Calculated properties

[rVV10] α-zirconium nitride iodide [Pmmn, #59]: volume = 24.6 Å³/atom
[DFT-LDA] δ-hafnium mononitride: volume = 11.1 Å³/atom [experiment: volume = 11.53 Å³/atom (diffraction)]
[PET-MAD-S 1.6 (machine-learned potential)] Cd2Sn2SSe3 [R3m, #160], -1% biaxial strain in the (10-10) plane: volume = 24.2 Å³/atom
[PET-MAD-S 1.6 (machine-learned potential)] CdZn3S4 [P3m1]: volume = 20.9 Å³/atom
[optB88-vdW] Ge2Sn3 [R-3m]: volume = 31.5 Å³/atom
[SevenNet-0 (machine-learned potential)] Cd4Hg4S7Se [Pm], +1% biaxial strain in the (001) plane: volume = 27.4 Å³/atom
[DFT (PBEsol)] YHfC4 [Pmmm, #47], -0.5% biaxial strain in the (001) plane: volume = 10.0 Å³/atom
[DFT (PBEsol)] Ga4AsSb3 [R3m]: volume = 27.1 Å³/atom
[PET-OMAD-S (machine-learned potential)] Ga6Sb5Bi [P-4m2]: volume = 29.0 Å³/atom
[DFT (PBEsol)] GeSi2O6 [C222, #21], -0.75% uniaxial strain along [001]: volume = 14.6 Å³/atom
[DFT (PBE)] Ta3Mn3Sb2 [Pmm2, #25]: volume = 16.7 Å³/atom
[PET-MAD-S 1.6 (machine-learned potential)] Si2CN4 [Aea2, #41], +2.4% biaxial strain in the (001) plane: volume = 13.7 Å³/atom
[DFT (PBE)] Ru3NiSi4 [R3, #146]: volume = 12.8 Å³/atom
[DFT (PBE)] titania (TiO2) [P42/nmc, #137]: volume = 10.2 Å³/atom [experiment: TiO2 (P42/mnm): volume = 10.41 Å³/atom (diffraction)]
[r2SCAN meta-GGA] ScZr3Al12 [P4mm, #99]: volume = 17.3 Å³/atom
[DFT (PBE)] Ba3HfTi2O9 [P4/mmm]: volume = 13.6 Å³/atom
[r²SCAN+rVV10] PbMgSSe [R3m, #160], at 4 GPa: volume = 25.1 Å³/atom
[vdW-DF2] ZrTiVN [P-6m2], -1% biaxial strain in the (0001) plane: volume = 15.0 Å³/atom
[rigid-ion Morse (force field)] Ba2ZrTiO6 [Fm-3m, #225], +2% biaxial strain in the (001) plane: volume = 14.0 Å³/atom
[PW91] Pt2SeTe3 [Pm, #6]: volume = 25.4 Å³/atom
[PET-MAD-S 1.6 (machine-learned potential)] AlGaN2 [P3m1], -2% biaxial strain in the (11-20) plane: volume = 10.6 Å³/atom
[r2SCAN meta-GGA] WMoP3Bi [Cm, #8]: volume = 17.0 Å³/atom
[DFT-LDA] Pt4AgAuIn2 [P4/mmm]: volume = 16.0 Å³/atom
[GFN1-xTB (tight binding)] GeSi7 [Pm, #6]: volume = 22.2 Å³/atom